Computed values

Sc2Y2AlN5 [I4mm] / PET-OMat-S (machine-learned potential) (remark: without LO-TO splitting) / highest-frequency Γ mode without LO–TO splitting 775 cm-1
SnGeBi4Se8, isolated sheet / PBE+D3(BJ) (remark: doubtful) / vacuum work function 5.6 eV
rosiaite (PbSb2O6), +2.4% equibiaxial strain in (10-10), other strain components zero / r2SCAN meta-GGA (remark: without LO-TO splitting) / highest-frequency Γ mode without LO–TO splitting 635 cm-1
HgSrPBr [#25] / PBE+D3 / calculated band gap 0.9 eV
CsCl-type NiSi / DFT (PBE) / ρ 6.316 g/cc / average nearest-neighbor distance ⟨dNN⟩ 2.456 Å / a 2.836 Å / shortest Ni–X distance (X any atom) 2.456 Å; vs observed: NiSi (B31 (MnP type), Pnma): density 5.86 g/cm³
graphite (C) [P63/mmc], -1% biaxial strain in the (0001) plane / r²SCAN+rVV10 / elastic strain energy 7.420 meV atom⁻¹ / avg. in-plane stress (+ = tension) -13.58 GPa
ordered In0.25Al0.75As [#215], uniaxial ε_[001] = +2.25%, ε⊥ = 0 / DFT (PBE) (remark: doubtful) / static dielectric constant κ 14
AlTlPAs [#25] / PBEsol+D3 / calculated band gap 0.2 eV
MgCd5S6 [P3m1] / BLYP+D3 / calculated band gap 1.5 eV
Hf3S5Te, sheet / MACE-MPA-0 (machine-learned potential) / formation energy from the elements -1.5 eV/atom
ScNi [#221], (001)-plane biaxial strain: -3% / DFT-LDA / average volume per atom 14 Å^3/atom; vs observed: unstrained ScNi (Pm-3m): volume 15.94 Å³/atom (diffraction)
Fe3C [#62], (001)-plane biaxial strain: -0.8% / revPBE / net spin moment 1.4 Bohr magnetons per atom; vs observed: unstrained Fe3C (cementite, Pnma): saturation moment per atom 1.2 μB (291 K, average per Fe atom at 18 C)
SnGe3TeSe3 [#6] / r2SCAN meta-GGA (remark: doubtful) / electron effective mass m* 0.27 m0
BiNbLi2O6 [#146], R3 chemical order, 70% hetero-pairs / DFT (PBEsol) / average volume per atom 12 Å^3/atom
ScRh6C2Se2 [Pm] / DFT (PBEsol) / a 7.132 Å / b 3.199 Å / unit-cell parameter c 7.176 Å / ρ 9.117 g/cc / average nearest-neighbor distance ⟨dNN⟩ 2.126 Å / ∠(a, c) of the conventional cell 110.1 degrees
chalcopyrite AlCuSe2, +3% equibiaxial strain in (001), other strain components zero / PET-OMAD-S (machine-learned potential) / elastic strain energy 16.65 meV atom⁻¹ / avg. in-plane stress (+ = tension) 3.905 GPa
SiGe [P-6m2] / DFT (PBE) / modulus of rigidity (Hill average) 51.31 GPa / modulus of elasticity (Hill average) 125.1 GPa / C11 148.2 GPa / C12 47.13 GPa / C13 25.49 GPa / C33 175.1 GPa
Zr2LaKO6 [#121] / DFT (PBEsol) / calculated direct band gap 3.597 eV
ordered Hf0.5Zr0.5Se2 [#166] / DFT (PBEsol) / formation energy from the elements -1.1 eV/atom
Fe4LaLu [#216] / r²SCAN+rVV10 / density of states within about 0.2 eV of the Fermi energy 0.707 states/eV per atom / spin polarization around the Fermi energy -77.96 % / max. atomic spin moment ms 2.431 μ_B
GaTe, isolated sheet, biaxial in-plane strain ε = +1% / DFT-LDA / hole effective mass (harmonic mean over directions) 1.674 m0
Sn4Pt4YLa [#99] / PET-MAD-S 1.6 (machine-learned potential) (remark: without LO-TO splitting) / highest-frequency Γ mode without LO–TO splitting 216 cm-1
In2BAs3 [#156], cell parameters taken from Ga2BAs3 / DFT-LDA / density of states within about 0.2 eV of the Fermi energy 0.106 states/eV per atom
KH2PO3S [#8] / HSE06@PBE / calculated direct band gap 6.052 eV
Zn3Rb2GeAs4 [#21], (001)-plane biaxial strain: -1% / PET-MAD-S 1.6 (machine-learned potential) / average volume per atom 24 Å^3/atom
Nb, (001)-plane biaxial strain: +1% / SevenNet-l3i5 (machine-learned potential) / elastic strain energy 2.038 meV atom⁻¹ / avg. in-plane stress (+ = tension) 1.765 GPa
Au5In3S4 [#12] / MACE-MPA-0 (machine-learned potential) (remark: doubtful: it relaxed to a cell whose proportions differ from the given one's by over 8%) / lowest zone-center optical phonon frequency (negative if imaginary) -38.98 cm-1
BiSbSeTe2, isolated sheet, +3% uniaxial strain along the shortest lattice vector, other dimensions fixed / DFT (PBEsol) (remark: doubtful) / hole effective mass (harmonic mean over directions) 0.624 m0
rutile CoF2 / DFT (PBE) (remark: not the ground state) / average volume per atom 12 Å^3/atom; vs observed: volume 11.68 Å³/atom (diffraction)
SnGe [I-4m2], +1% uniaxial strain along [110] / DFT-LDA / density of states at the Fermi level 0.442 states/eV per atom / mean magnitude of the group velocity on the Fermi surface 12.67 10⁵ m/s / uniaxial stress σ (positive in tension) 1.120 GPa
Y2PtZn [P4/mmm] / r2SCAN meta-GGA / formation energy from the elements -0.9 eV/atom
Mg4SeTe3 [P3m1], +0.5% biaxial strain in the (0001) plane / DFT (PBE) / ε⊥ (normal to the (0001) plane) -0.429 %